Simulation summary

Hf3AlB8 in P6/mmm, No. 191 / r2SCAN meta-GGA / room-temperature resistivity 11.8 micro-ohm cm
(120)-oriented Cu2CdSiS4 surface in Pmn21, No. 31 / r2SCAN meta-GGA / E_surf 0.31 J m-2
TlNbCl6 in C2/c, No. 15 / r2SCAN+rVV10 / ΔEf -1.53 eV per atom
CaRhAl in Pbcm, No. 57 / linear response in r2SCAN / r2SCAN electron-phonon coupling constant λ including any spin-orbit correction 0.59
La2Zr2O7 pyrochlore / Boltzmann equation in r2SCAN / wave-like tunneling fraction of the lattice thermal conductivity at 300 K from the Boltzmann transport equation with r2SCAN 22.91 % / ratio of maximum to minimum directional lattice thermal conductivity at 300 K from the Boltzmann transport equation with the r2SCAN functional 1.00 / lattice thermal conductivity along the least conductive direction at 300 K (BTE, r2SCAN) 2.44 W/mK / average frequency-normalised phonon broadening at 300 K at the r2SCAN level 4.5 % / average κL at 300 K (BTE, r2SCAN) 2.44 W/mK; vs experiment: thermal conductivity = 1.56 W/(m K) (pyrochlore)
CsPd2O3 in R-3m, No. 166 / r2SCAN meta-GGA / κL along the highest-κ direction at 300 K (r2SCAN, BTE) 8.68 W/mK
(110)-oriented AgCuIn10S16 surface in P-4m2, No. 115 / r2SCAN meta-GGA / ionization energy 5.59 eV
AgCoF5 in C2/c, No. 15 / r2SCAN+U / atomic volume 13.7 Å3/atom; vs experiment: volume = 13.41 Å³/atom (293 K, diffraction)
Zr6Mn7 in C2/m / r2SCAN+rVV10, with independent particles / imaginary refractive index k of the film at 365 nm 2.74 / film refractive index at 365 nm 2.33
NaP in P212121, No. 19 / HSE06 hybrid DFT / ΔEf -0.44 eV per atom
NaAgGa2O4 in P-3m1, No. 164 / r2SCANh / calculated smallest direct gap 3.90 eV / density 6.31 g/cm3 / decomposition energy (negative if stable) 8 meV per atom
BaCuO2(O2) in P-1, No. 2 / r2SCAN+U / phonon mean free path at 50% cumulative lattice thermal conductivity at 300 K (BTE, r2SCAN+U) 23.7 nm / four-phonon scattering fraction for heat-carrying modes at 300 K from the Boltzmann transport equation with r2SCAN+U 11.3 %
Y2CdGe2 in P4/mbm / r2SCAN meta-GGA / magnetization M 0.00 Bohr magnetons per atom
BaLaGa3O7 in Cmm2, No. 35 / r2SCAN meta-GGA / calculated smallest direct gap 4.05 eV
1T-PtSe2 in P-3m1 / optB86b-vdW / atomic volume 20.6 Å3/atom; vs experiment: volume = 20.18 Å³/atom (diffraction)
Pb2MoO5 in C2/m / Boltzmann equation in r2SCAN / average frequency-normalised phonon broadening at 300 K at the r2SCAN level 20.7 %